First-principles data

## MgS in No. 186
hybrid DFT (HSE06) results
calculated energy band gap: 4.57 eV

## cubic SrCl2, at p = 0.5 GPa
DFT-PBEsol results
calculated energy band gap: 5.28 eV
expt.: SrCl2 (Fm-3m) at ambient pressure: band gap = 7.5 eV (Cl K and L2)

## anhydrite (CaSO4)
HSE06+D3(BJ) results
calculated energy band gap: 8.12 eV

## zinc-blende CdTe in F-43m, at 6 GPa
PBE0 results
calculated energy band gap: 2.60 eV
expt.: CdTe (zincblende, F-43m) at ambient pressure: band gap = 1.43 eV (298 K)